{"compound": "monoclinic VAu7Cu8 intermetallic", "space_group": "C2/m", "system": "two solute atoms far from each other", "method": "HSE", "density of states within about 0.4 eV of the Fermi energy [states/eV per atom]": 0.250, "DOS spin polarization near EF [%]": -4.89, "net magnetic moment of the simulation cell (spin only) [μ_B]": 5.374, "maximum local spin moment [μ_B]": 2.450}
{"compound": "Ti3TaW4", "space_group": "Cmm2", "system": "(100) surface, 7.9 Å film", "method": "GGA-PBEsol", "electron work function [eV]": 3.9}
{"compound": "monoclinic platinum iron silicide Pt2Fe3Si2", "space_group": "C2/m", "method": "r²SCAN", "crystallographic density Dx [g/cm3]": 11.15, "average nearest-neighbor distance [Å]": 2.426, "cell parameter a [Å]": 8.082, "cell length b [Å]": 3.814, "c lattice constant [Å]": 6.206, "cell angle beta (conventional cell) [degrees]": 107.1}
{"compound": "vacancy-ordered double perovskite rubidium hexachlorozirconate", "system": "(111) facet, 11.7 Å thick", "method": "SevenNet-l3i5+D3(BJ) (machine-learned potential)", "specific surface energy [J/m²]": 0.1}
{"compound": "cubic barium lutetium tungsten oxide Ba2LuWO6", "space_group": "Fm-3m", "method": "HSE", "computed band-gap energy [eV]": 0.0}
{"compound": "orthorhombic CaZn3In intermetallic", "space_group": "Fmm2", "method": "GGA-PBEsol", "computed band-gap energy [eV]": 0.0}
{"compound": "orthorhombic bismuth vanadate", "system": "(010) facet, 11.9 Å thick", "method": "HSE", "specific surface energy [J/m²]": 0.2}
{"compound": "NiAg2Cu5", "space_group": "Pmmm", "system": "Zn substituting for Cu (next to 2 Ag and 10 Cu), 1 in 20", "method": "r²SCAN", "cell parameter a [Å]": 2.682, "cell length b [Å]": 5.297, "c lattice constant [Å]": 7.258, "doped-site bond distance d_avg, averaged over the 12 nearest neighbours [Å]": 2.674, "volume change per atom [%]": 0.456}
{"compound": "Sn2TiO4", "space_group": "P42/mbc", "system": "Se substituting for Sn, 1 in 8", "method": "GGA-PBEsol", "computed width of the largest electronic gap close to EF [eV]": 0.590, "computed HOMO-LUMO energy gap ΔEHL [eV]": 0.590, "experimental value": "undoped Sn2TiO4 (P42/mbc): band gap = 1.5 eV (powder, surface photovoltage spectroscopy)"}
{"compound": "monoclinic titanium selenide Ti2Se3", "space_group": "P2_1/m", "method": "r²SCAN+D3(BJ)", "computed band-gap energy [eV]": 0.0}
{"compound": "inverse spinel Mg2TiO4", "space_group": "Imma", "method": "GGA-PBEsol", "cell parameter a [Å]": 5.932, "cell length b [Å]": 5.960, "c lattice constant [Å]": 8.478}
{"compound": "tetragonal AuCuIn4 intermetallic", "space_group": "P4/mmm", "method": "r²SCAN", "density of states within about 0.4 eV of the Fermi energy [states/eV per atom]": 0.337}
{"compound": "MoWS3Se", "system": "two-dimensional crystal", "method": "HSE", "computed width of the largest electronic gap close to EF [eV]": 2.223, "computed HOMO-LUMO energy gap ΔEHL [eV]": 2.223}
{"compound": "HfCrSi", "space_group": "Pnma", "system": "(100) surface, 13.3 Å film", "method": "BLYP", "density of states within about 0.2 eV of the Fermi energy [states/eV per atom]": 0.689, "DOS spin polarization near EF [%]": 0.95, "maximum local spin moment [μ_B]": 3.155}
{"compound": "monoclinic strontium pyrotantalate", "space_group": "C2/m", "system": "(110) facet, 11.2 Å thick", "method": "r²SCAN", "E_vac − E_CBM [eV]": 1.7}
{"compound": "orthorhombic Ti6Ru5Ir intermetallic", "space_group": "Immm", "system": "(001) facet, 19.4 Å thick", "method": "HSE", "remark": "doubtful: it includes the strain energy of another functional's geometry", "specific surface energy [J/m²]": 2.8}